In experiments on unstrained Te (P3221), the volume is 33.77 Å³/atom (diffraction).
Q: What does PBE+D4 give for trigonal tellurium [P3<sub>1</sub>21] (ε<sub>biax</sub> = -2% in the (0001) plane)?
A: The mean atomic volume is 31.9 Å³ per atom.

Q: What does PBE+D3(BJ) give for trigonal ordered In<sub>0.5</sub>Ga<sub>0.5</sub>S<sub>0.125</sub>Se<sub>0.875</sub> [P3m1] (2 GPa)?
A: The directional harmonic mean hole mass ⟨1/m<sub>h</sub>*⟩⁻¹ is 0.161 mₑ.

Task: estimate the PBE result for Al2CS [R3m].
Answer: Hill-averaged shear modulus G<sub>H</sub> 58.20 GPa, Hill-averaged Young's modulus 143.1 GPa, elastic stiffness constant C<sub>11</sub> 217.7 GPa, elastic stiffness constant C<sub>12</sub> 60.72 GPa and elastic stiffness constant C<sub>13</sub> 30.37 GPa

Task: estimate the PBEsol result for Fe4AsP [P4mm] (+1.2% biaxial strain in the (001) plane).
Answer: length of lattice vector a 3.533 Å, c-axis length 5.632 Å, crystal density 7.779 g/cm³, mean nearest-neighbour (NN) spacing 2.251 Å, min. Fe–1NN distance 2.227 Å and longest Fe bond length in the first coordination shell 2.701 Å

Q: What does PBEsol give for ZrSF2 [P4/mmm]?
A: The incompressibility is 95 GPa.

Experimentally, unstrained CaCH2O3Cl (C2/m) has a volume of 11.88 Å³/atom (diffraction).
Task: estimate the r2SCAN result for novgorodovaite (CaCH<sub>2</sub>O<sub>3</sub>Cl) (ε<sub>biax</sub> = -2% in the (001) plane).
Answer: mean atomic volume 11.5 Å³ per atom

Q: What does HSEsol give for orthorhombic ordered NaMnP<sub>0.25</sub>As<sub>0.75</sub> [Pmm2] (FM ordering)?
A: The calculated band gap is 0.00 eV.

Experimentally, Li13Sn5 (P-3m1) at ambient pressure has a volume of 18.20 Å³/atom (diffraction).
Q: What does WC give for trigonal Li<sub>13</sub>Sn<sub>5</sub> [P-3m1] (3 GPa)?
A: The mean atomic volume is 16.5 Å³ per atom.